Computed values

Calculations on CaMgF4 [Pmmn] with PET-MAD-S 1.6+D3(BJ) (machine-learned potential) yield an E_f of -4.0 eV/atom.
With r2SCAN+D3(BJ), we obtain for Al5GaSb2As4 [No. 156] (remark: doubtful: it includes the strain energy of another functional's geometry) an E_f of -0.4 eV/atom.
With WC, we obtain for TaNbP2 [Pc] (remark: doubtful: it includes the strain energy of another functional's geometry) an E_f of -1.1 eV/atom.
With PET-MAD-S 1.6 (machine-learned potential), we obtain for AlInB4N6 [No. 8] an E_f of -1.0 eV/atom.
Calculations on HfTiC [No. 160] with DFT (LDA) (remark: doubtful: it includes the strain energy of another functional's geometry) yield an E_f of -0.7 eV/atom.
Calculations on In4B4N4AsP3 [No. 156] with PET-OMat-S (machine-learned potential) yield an E_f of -0.1 eV/atom.
With DFT (LDA), we obtain for a sheet of Janus PtSSe [P3m1] (1 layer) (remark: doubtful: it includes the strain energy of another functional's geometry) an E_f of -0.3 eV/atom.
Calculations on Ga2AlAsSb2 [P3m1] with SCAN (remark: doubtful: it includes the strain energy of another functional's geometry) yield an E_f of -0.2 eV/atom.
With DFT (LDA), we obtain for LaYGa2O6 [No. 121] an E_f of -3.0 eV/atom.
With DFT (LDA), we obtain for CrF3 [No. 167] (remark: doubtful: it includes the strain energy of another functional's geometry) an E_f of -2.7 eV/atom. Experiment gives CrF3 (R-3c) a formation enthalpy of -1173 kJ/mol, or -3.039 eV/atom (298 K).
Calculations on a nanosheet of CrPS4 [No. 12] (1 layer) with DFT (LDA) (remark: doubtful: it includes the strain energy of another functional's geometry) yield an E_f of -0.5 eV/atom.
Calculations on fluorite-type Al2Cu [No. 225] with PET-OMAD-S (machine-learned potential) yield an E_f of -0.2 eV/atom. Measurements on Al2Cu (I4/mcm) find a formation enthalpy of -9.75 kcal/mol (298 K).
Calculations on cubic Cs2AgBiI6 with PBE+D3(BJ) yield an E_f of -1.3 eV/atom.
With PET-OMat-S (machine-learned potential), we obtain for OsRuFe6C8 [No. 146] an E_f of 0.5 eV/atom.
With DFT-PBE, we obtain for KRb3Pd6Te8 [No. 5] an E_f of -0.6 eV/atom.
Calculations on C11b Cr2Al [I4/mmm] with DFT (LDA) (remark: doubtful: it includes the strain energy of another functional's geometry) yield an E_f of -0.1 eV/atom. Experimentally, Cr2Al (I4/mmm) has a formation enthalpy of -32.7 kJ/mol (C11).
With SevenNet-l3i5 (machine-learned potential), we obtain for ScV2N2Br [No. 187] an E_f of -0.9 eV/atom.
With DFT (LDA), we obtain for LaYTa2O8 [No. 3] (remark: doubtful: it includes the strain energy of another functional's geometry) an E_f of -3.6 eV/atom.
With PBE+D4, we obtain for GaBP2 [No. 156] (remark: doubtful: it includes the strain energy of another functional's geometry) an E_f of -0.2 eV/atom.
Calculations on Ta3Nb3W2 [Pmmm] with DFT (LDA) yield an E_f of 0.0 eV/atom.
Calculations on tetragonal Pt2Si with DFT-r2SCAN (remark: doubtful: it includes the strain energy of another functional's geometry) yield an E_f of -0.7 eV/atom. Experiment gives it a formation enthalpy of -190 kJ/mol (298.15 K, calorimetry).
Calculations on L12 Pd3Pt [Pm-3m] with SevenNet-0 (machine-learned potential) yield an E_f of 0.0 eV/atom.
With DFT-r2SCAN, we obtain for Ni2Cu3 [No. 12] an E_f of 0.0 eV/atom.
Calculations on WMoO6 [P4cc] with DFT-PBEsol yield an E_f of -2.1 eV/atom.
With r2SCAN+D4, we obtain for a nanosheet of Sb4S3Te3 [No. 8] (1 layer) (remark: doubtful: it includes the strain energy of another functional's geometry) an E_f of -0.1 eV/atom.
Calculations on PdTe2 [No. 205] with DFT-r2SCAN (remark: doubtful: it includes the strain energy of another functional's geometry) yield an E_f of -0.3 eV/atom. As measured, PdTe2 (P-3m1) has a formation enthalpy of -75.75 kJ/mol (298.15 K, solution calorimetry).
With DFT-PBEsol, we obtain for AuGaTe2 [No. 156] (remark: doubtful: it includes the strain energy of another functional's geometry) an E_f of 0.0 eV/atom.
Calculations on Si5GeN8 [No. 166] with PET-MAD-S 1.6 (machine-learned potential) yield an E_f of -0.9 eV/atom.
Calculations on WMoC [No. 30] with r2SCAN+rVV10 (remark: doubtful: it includes the strain energy of another functional's geometry) yield an E_f of -0.1 eV/atom.
With DFT-r2SCAN, we obtain for AgCuIn4 [I422] an E_f of 0.0 eV/atom.
Calculations on CuPdSn8 [C222] with PET-OMat-S (machine-learned potential) yield an E_f of -0.1 eV/atom.
Calculations on Ta2VCo6Ni3 [No. 160] with DFT-r2SCAN (remark: doubtful) yield an E_f of -0.2 eV/atom.